- orthorhombic ZnGa2 (Fddd): r2SCAN+rVV10 energy of formation 0.09 eV per atom
- (4 0 -1) monoclinic PtAu2Sn4 surface (C2/m): r2SCAN+rVV10 work function 4.48 eV
- Sc2HCl2 (P-3m1): r2SCAN, for the best-conducting or the mean polarisation (remark: above a zero of ε1 at 0.58 eV that is too damped to count) energy of the lowest plasmon for the best-conducting or the mean polarisation 2.64 eV
- tetragonal Fe3Co2 (I4/mmm): DFT-r2SCAN largest atomic moment 3.07 μB, magnetisation 2.50 T, size of the spin polarisation at Fermi level 21 %, lead of parallel spins over the best other order 181 meV per magnetic atom [measured: Co0.4Fe0.6 (alloy): saturation magnetisation 2.43 T (film, electrodeposited with boron reducer, annealed at 200 C)]
- orthorhombic Cs3IO5 (Cmcm): r2SCANh energy of formation -1.22 eV per atom
- tetragonal RuIn3 (P42/mnm): DFT-HSE06 lattice thermal conductivity along a at 300 K by the Boltzmann equation in HSE06 4.53 W/(m K), lattice thermal conductivity along b at 300 K by the Boltzmann equation in HSE06 4.53 W/(m K), lattice thermal conductivity along c at 300 K by the Boltzmann equation in HSE06 3.80 W/(m K), free path beyond which half of the heat is carried at 300 K by the Boltzmann equation in HSE06 55.0 nm, mean lattice thermal conductivity with one isotope of each element at 300 K by the Boltzmann equation in HSE06 4.31 W/(m K), share of the heat-carrying phonons' scattering that is by four-phonon collisions at 300 K by the Boltzmann equation in HSE06 4.6 % [measured: thermal conductivity 2 W/(m K) (polycrystal, 290 K, steady state)]
- rhombohedral Ba4Sr8Ca (R-3m): DFT (LDA) bulk modulus 13 GPa
- hexagonal MoN (P63/mmc): phonons alone in r2SCAN, at 300 K mean free path of electrons at 300 K in r2SCAN, with any correction for spin-orbit coupling 4.5 nm, phonon-limited resistivity at 300 K 18.79 μΩ cm